Calculated properties

When RuCu3Al (I4mm) is calculated with SCAN+rVV10 (remark: doubtful: it includes the strain energy of another functional's geometry), the E_form is 0.01 eV atom⁻¹.

We ran DFT-r2SCAN on CuIn4Y5 (P4/mmm) and found that its average DOS within approximately ±0.2 eV of the Fermi level is 0.561 states/eV per atom.

When S7SeSn2Ta2 (P3m1) (at 2 GPa) is calculated with HSE06+D3(BJ), the calculated E_gap is 0.00 eV.

When N3OSc2Ta (Immm) is calculated with BEEF-vdW, the average volume per atom is 12.9 Å3/atom.

We ran MACE-MPA-0 (machine-learned potential) on CoFe2Ni9 (P4/mmm) and found that its average volume per atom is 11.1 Å3/atom.

When Co3FeMnNi3 (Amm2) is calculated with DFT-PBEsol, the E_form is -0.01 eV atom⁻¹.

We ran CHGNet 0.3.0 (machine-learned potential) on Hf (Im-3m) and found that its average volume per atom is 22.0 Å3/atom. As measured, Hf (P63/mmc) has a volume of 22.35 Å³/atom (diffraction).

We ran SevenNet-l3i5 (machine-learned potential) on BHf2Pt6 (Fm-3m) and found that its lowest ω_opt(Γ) (< 0 if imaginary) is 14.97 cm^-1.

When Cd2Hg4S3Se3 (P3m1) is calculated with PBEsol+D3(BJ), the calculated E_gap is 0.00 eV.

When As2Se3 (C2/m) (at 3 GPa) is calculated with HSE06+D3, the calculated smallest direct gap is 1.014 eV and the hole conductivity effective mass (directional harmonic mean) is 0.270 mₑ. As measured, As2Se3 (phase not stated) at ambient pressure has a smallest direct gap of 2.0 eV (single crystal, 300 K, optical absorption).

We ran HSE06+D3 on Br4C4S3 (P-1) (remark: doubtful) and found that its conduction-band effective mass is 1.81 mₑ.

We ran PET-OMat-S (machine-learned potential) on ordered Ta0.5Nb0.5Ni2 (P-3m1) and found that its average volume per atom is 12.9 Å3/atom.

When CuMo3 (Pm-3n) is calculated with PET-OMAD-S (machine-learned potential), the polycrystalline longitudinal elastic wave velocity vl is 5.964 km/s, the transverse acoustic velocity vT in polycrystalline form is 3.112 km/s and the Debye temperature derived from elastic moduli is 426.9 K.

When GeMgO5Sc2 (P3m1) is calculated with rev-vdW-DF2, the E_form is -2.80 eV atom⁻¹.

We ran EAM (force field) on Co2Cu5Ni (C2/m) (remark: without LO-TO splitting) and found that its maximum zone-center phonon frequency (no LO-TO splitting) is 283 cm^-1.

We ran HSE12s on Al4In2LuY (P4/mmm) and found that its calculated E_gap is 0.00 eV.

When AgNb3 (P4/nmm) is calculated with PET-OMat-S (machine-learned potential), the bulk modulus B0 is 144 GPa.

When a sheet of SnSeTe is calculated with DFT-HSE06, the CBM depth below vacuum is 5.57 eV.

We ran DFT-r2SCAN on Al3Zr5 (I4/mcm) and found that its E_form is -0.42 eV atom⁻¹. Experimentally, Al3Zr5 (I4/mcm) has a formation enthalpy of -384 kJ/mol (Knudsen effusion).

We ran DFT (LDA) on In2Zr2Se3S3 (Pm) and found that its average DOS within approximately ±0.2 eV of the Fermi level is 0.556 states/eV per atom.

When Ga2In2SSe3 (Pm) is calculated with r²SCAN+D3(BJ), the E_form is -0.68 eV atom⁻¹.

When C3H9In (P42/n) is calculated with vdW-DF-cx, the conduction-band effective mass is 0.88 mₑ.

We ran DFT-HSE06 on HfInZr4 (Cmmm) (remark: without LO-TO splitting) and found that its maximum zone-center phonon frequency (no LO-TO splitting) is 192 cm^-1.

We ran PET-MAD-S 1.6 (machine-learned potential) on Ag2BePbS4 (I-42m) and found that its average volume per atom is 22.0 Å3/atom.

When CO2-III (Cmce) is calculated with PBEsol+D3 (remark: doubtful: the differences between the cells may be largely numerical noise or rounding), the conduction-band effective mass is 1.64 mₑ.

We ran SevenNet-l3i5 (machine-learned potential) on Br2H4Pb3 (P-3m1) and found that its lowest ω_opt(Γ) (< 0 if imaginary) is -428.7 cm^-1.

We ran RPA@PBEsol on Cr6N (P-31m) (remark: doubtful: it includes the strain energy of another functional's geometry) and found that its E_form is 0.02 eV atom⁻¹.

We ran MACE-MPA-0 (machine-learned potential) on CoNa5O2Se (P4/mmm) and found that its C44 is 14.90 GPa, its polycrystalline Poisson's ratio ν (Hill average) is 0.265, its polycrystalline longitudinal elastic wave velocity vl is 4.721 km/s, its transverse acoustic velocity vT in polycrystalline form is 2.670 km/s and its Debye temperature derived from elastic moduli is 326.0 K.

We ran mBEEF on Ac2HfN2O2 (I4/mmm) (remark: doubtful) and found that its hole conductivity effective mass (directional harmonic mean) is 0.375 mₑ.

When AlMn5Si2 (I4/mmm) (on the lattice of Mn5Ga2Al) is calculated with HISS, the net spin moment is 2.11 μB/atom.

We ran HSE06+D3 on C10H10Cl2HgN6O2 (P-1) (at 1.5 GPa) and found that its lattice constant a is 3.715 Å, its unit cell dimension b is 6.180 Å, its c is 14.28 Å, its density is 2.703 g cm⁻³, its average nearest-neighbor distance ⟨dNN⟩ is 1.277 Å and its shortest center-to-vertex distance in the N coordination polyhedron is 1.009 Å. When C10H10Cl2HgN6O2 (P-1) is measured, a = 3.845, b = 6.417, c = 14.854 Å (single crystal, 298 K, single-crystal X-ray diffraction, on the paper's own axes).

We ran PET-OMat-S (machine-learned potential) on CoGeSi (Pnma) and found that its lowest ω_opt(Γ) (< 0 if imaginary) is 47.02 cm^-1.